Task: estimate the HSEsol result for BaCr2Bi2O in P4/mmm, no. 123.
Answer: net magnetic moment μ 1.0 μB/atom

Q: What does LAK give for Ba2HfNbO6 in P4/mmm, no. 123 (under +6.75% shear between [001] and [110])?
A: The electronic DOS in a window of about ±0.2 eV centered on the Fermi energy is 0.236 states/eV per atom.

Q: What does SevenNet-l3i5 (machine-learned potential) give for HfZrS3O in Amm2, no. 38?
A: The average volume per atom is 20 Å³ per atom.

In experiments on SiO2 (P42/mnm), the optical gap is 8.75 eV (single crystal, 290 K, optical absorption threshold).
Q: What does HSE06@PBE give for fluorite-type SiO2?
A: The calculated direct band gap is 3.628 eV.

Task: estimate the GGA-PBE result for ordered W0.5Mo0.5O3 in P4/nmm, no. 129 (biaxially strained by +0.5% in the (001) plane).
Answer: average volume per atom 15 Å³ per atom

Q: What does PBEsol+D3(BJ) give for Ge3N4 in I-43d, no. 220 (remark: doubtful: it includes the strain energy of another functional's geometry)?
A: The ΔE relative to P63/m is 28.55 meV/atom.

Task: estimate the GGA-PBE result for CrMnB4 in Pmmm (on the lattice of NbMnB4).
Answer: electronic DOS in a window of about ±0.4 eV centered on the Fermi energy 0.515 states/eV per atom, degree of spin polarisation around EF 10.49 % and max. atomic spin moment ms 2.342 Bohr magnetons

Task: estimate the GGA-PBEsol result for TaWN2 in P3m1, no. 156 (in the MoWN2 lattice).
Answer: calculated band gap 0.0 eV

Q: What does PET-OMat-S (machine-learned potential) give for CoPtSi4 in P4/mmm, no. 123?
A: The elastic stiffness constant C44 is 45.57 GPa.

Q: What does GGA-PBE give for ordered Sn0.5Si0.5Se2 in C2, no. 5 ((010) in-plane biaxial strain of -4.5%, no out-of-plane cell relaxation) (remark: doubtful)?
A: The directional harmonic mean hole mass ⟨1/mh*⟩⁻¹ is 0.890 m₀.

Task: estimate the GGA-PBEsol result for ordered Hf0.125Ti0.875N in P2/m, no. 10 ((100) in-plane biaxial strain of -1.5%, no out-of-plane cell relaxation).
Answer: avg. NN distance rNN 2.083 Å, minimum first-shell distance around Ti 2.070 Å and maximum first-shell Ti–neighbour separation r_max 2.159 Å

Task: estimate the GGA-PBE result for TaVS5 in I4mm, no. 107.
Answer: ΔEf -0.4 eV per atom

Q: What does PET-OMat-S+D3(BJ) (machine-learned potential) give for BaAg2GeS4 in I-42m, no. 121 (biaxially strained by +1% in the (001) plane)?
A: The strain energy Es is 1.348 meV/atom and the half-trace of the in-plane stress tensor (compression negative) is 0.935 GPa.

Measurements on ZnS (P63mc) find a volume of 19.81 Å³/atom (4-layer polytype, diffraction).
Task: estimate the Stillinger-Weber (force field) result for 4H-ZnS in P63mc.
Answer: average volume per atom 20 Å³ per atom

Task: estimate the SevenNet-0 (machine-learned potential) result for chalcopyrite MgSiN2 in I-42d, no. 122.
Answer: ΔE relative to Pna21 31.57 meV/atom

Q: What does PBE+D3(BJ) give for ordered AlAs0.8Sb0.2 in I-4m2, no. 119 ((001) in-plane biaxial strain of +1%, no out-of-plane cell relaxation)?
A: The strain energy Es is 2.254 meV/atom and the half-trace of the in-plane stress tensor (compression negative) is 1.471 GPa.

Q: What does r²SCAN give for a free-standing 2D crystal of In4TeSe2S?
A: The directional harmonic mean hole mass ⟨1/mh*⟩⁻¹ is 0.273 m₀.

Task: estimate the r²SCAN result for AlB2N3 in Cmc21, no. 36 (at 8 GPa).
Answer: average volume per atom 7 Å³ per atom

Q: What does rSCAN give for CdMgSSe in P3m1, no. 156 (biaxially strained by +1.5% in the (11-20) plane)?
A: The calculated band gap is 1.6 eV.

Q: What does GGA-PBE give for V4Co2B in Fd-3m?
A: The max. atomic spin moment ms is 0.390 Bohr magnetons.

Task: estimate the GGA-PBEsol result for FeCoB2 in Imma, no. 74.
Answer: average volume per atom 8 Å³ per atom

In the lab, SiC (6H, P63mc) shows a hole mass of 1 m_e (p-type, Hall measurements).
Task: estimate the RPBE result for SiC in P3m1, no. 156.
Answer: directional harmonic mean hole mass ⟨1/mh*⟩⁻¹ 0.571 m₀

Task: estimate the PET-OMAD-S+D3(BJ) (machine-learned potential) result for In5Al3N4P4 in P3m1, no. 156 (biaxially strained by +1% in the (0001) plane).
Answer: strain energy Es 1.696 meV/atom and half-trace of the in-plane stress tensor (compression negative) 1.504 GPa

Task: estimate the PBE+U result for Sr3MnIrO6 in R-3c, no. 167.
Answer: a-axis length 9.725 Å and unit-cell parameter c 11.41 Å